First-principles data

crystal & symmetry & system & method & remark & calculated E$_{gap}$ [eV] & experiment \\
\hline
W$_2$S$_3$Se & Pm & 2D slab, 1 layer & GLLB-SC & - & 2.47 & - \\
In$_6$Se$_5$S & - & 2D slab & LAK & - & 2.53 & - \\
lanthanum orthoantimonate (LaSbO$_4$) & Pbcn & (010)-oriented surface, 19.4 Å film & HSE06@PBE & - & 4.42 & - \\
rutile hafnium oxide & P4$_2$/mnm & (001)-oriented surface, 8.0 Å film & HSE06 & - & 4.55 & bulk HfO2 (phase not stated): band gap = 5.6 eV \\
Ga$_4$InAs$_5$ & I$\bar{4}$ & - & HSE06@PBE & - & 0.91 & Ga0.8In0.2As (alloy, F-43m): band gap = 1.13 eV (film, 300 K, direct, epitaxial single crystal on (100) GaAs, n = 1e17 to 1e18 cm-3, electroreflectance) \\
Zn$_3$CdP$_8$ & C222 & - & HSE03 & - & 1.47 & - \\
Al$_5$GaN$_6$ & C2/m & - & WC & - & 3.34 & - \\
LiFe$_2$ZnAs$_2$ & Pmma & - & GGA-PBE & - & 0.00 & - \\
Mg$_2$PCl & P3m1 & (11$\bar{2}$0)-oriented surface, 11.9 Å film & HSE06@PBE & - & 2.32 & - \\
Ag$_2$ClBr & R$\bar{3}$m & - & HSE06@PBE & - & 2.05 & - \\
HZO (HfZrO$_4$) & P2$_1$ & (001)-oriented surface, 15.6 Å film & PBE0@PBE & - & 5.17 & - \\
tin monoxide (SnO) & Pnma & 2D slab, 2 layers & HSE06 & - & 2.95 & SnO (P4/nmm): optical gap = 4.2 eV (nanostructure, 1 layer, electron energy-loss onset) \\
TaMoS$_2$Se$_2$ & Cm & 2D slab, 1 layer & PBE+D3(BJ) & - & 0.00 & - \\
Sn$_3$SSe$_5$ & Cm & 2D slab, 2 layers & HSE06@PBE & - & 1.36 & bulk Sn3SSe5 (alloy, P-3m1): optical gap = 1.41 eV (300 K, piezoreflectance) \\
Ge$_3$C & - & (11$\bar{2}$0) slab, about 7 Å thick, with Si for the outermost Ge & GGA-PBE & - & 0.22 & - \\
aluminum nitride (AlN) & F$\bar{4}$3m & - & HSE06@PBE & - & 4.63 & band gap = 5.4 eV (zincblende, indirect) \\
ZrSiC$_2$ & P6$_3$mc & (11$\bar{2}$0)-oriented surface, 8.2 Å film & HSE06@PBE & doubtful: the cells may differ in a second way, such as a distortion that only some of them made, so their differences needn't come from the stated change & 1.66 & - \\
PbI2 & P63mc & sheet, 2 layers & HSE06@PBE & - & 3.09 & bulk PbI2 (4-layer polytype, P63mc): band gap = 2.54 eV (1.5 K) \\
AlIn2Ga9N12 & Cm & - & PBE+D3 & - & 1.59 & - \\
Cu$_2$Sb$_2$Se$_5$ & P$\bar{3}$m1 & 2D slab, 2 layers & PBEsol+D3(BJ) & - & 0.00 & - \\
Mg$_2$Cu & Fddd & - & GGA-PBEsol & - & 0.00 & band gap = 0 eV (metallic, no gap) \\
Sc$_3$In$_2$N$_5$ & C2/m & (100)-oriented surface, 9.2 Å film & PBE0+D3(BJ) & - & 0.00 & - \\
In$_2$Ga$_2$AlAs$_5$ & Cm & (010)-oriented surface, 4.1 Å film & SCAN & - & 1.79 & - \\
orthorhombic zinc chloride & - & (100)-oriented surface, 12.8 Å film & PBE0@PBE & - & 5.52 & - \\